First-principles data

We ran GGA-PBE on the thulium nickel germanide Tm2NiGe6 (Amm2) (remark: 4f levels left out) and found that its calculated band gap Eg is 0.00 eV.

When CaAl2O4 (P-1) is calculated with r²SCAN, the formation enthalpy is -3.31 eV atom⁻¹. In the lab, CaAl2O4 (monoclinic, P21/c) shows a formation enthalpy of -2323 kJ/mol.

When the Ca-Rh-Al compound Ca2Rh3Al (P63/mmc) (spin-paired calculation) is calculated with r²SCAN, the mass density is 6.49 g/cm^3, the cohesive energy per atom is 4.64 eV atom⁻¹ and the N(EF) is 0.51 per eV per atom.

We ran r²SCAN on the holmium palladium silicide HoPd2Si2 (I4/mmm) and found that its volume is 16.8 Å³ per atom. In experiments on HoPd2Si2 (I4/mmm), the volume is 17.34 Å³/atom (diffraction).